Computed values

| crystal | symmetry | case | functional | remark | magnetic moment [μB/atom] | experiment |
|---|---|---|---|---|---|---|
| Li2MgMn3O8 | R-3m, #166 | - | HSE03 | - | 0.64 | Li2MgMn3O8 (P4332): net moment 0.643 μB/atom (roughly, at 1.8 K, by magnetisation measurements, on a polycrystal) |
| Ni | - | - | DFT (PBE) | - | 0.63 | saturation moment per atom 0.6 μB (fcc) |
| CoAl | R-3m | (10-10) surface, 5.4 Å film | DFT (r2SCAN) | - | 0.61 | - |
| Pd | - | (10-10)-oriented film, around 9 angstroms thick, outermost palladium swapped out for nickel | DFT (LDA) | - | 0.50 | - |
| FeCoNi | I4mm, #107 | (100) facet, 6.1 Å thick film | DFT (r2SCAN) | - | 1.84 | - |
| L12 Ni3Ga | - | (111) facet, 8.1 Å thick film | PBE+D2 | - | 0.20 | - |
| Fe3Sn | Fm-3m, #225 | (110) facet, 8.4 Å thick film | DFT (PBEsol) | - | 1.76 | - |
| beta-FeB | - | (010) facet, 8.8 Å thick film | DFT (PBE) | - | 0.65 | - |
| Co2FeAl | P4/mmm | (110) surface, 6.1 Å film | DFT (PBE) | - | 1.28 | - |
| MnHgSeTe | P3m1, #156 | (11-20) facet, 8.8 Å thick film | rev-vdW-DF2 | not the ground state | 1.25 | - |
| TiVO4 | I-4m2, #119 | (100) facet, 7.5 Å thick film | DFT (PBE) | - | 0.15 | - |
| β-H2NiO2 | - | atomically thin sheet, 2 layers thick | rev-vdW-DF2 | - | 0.40 | - |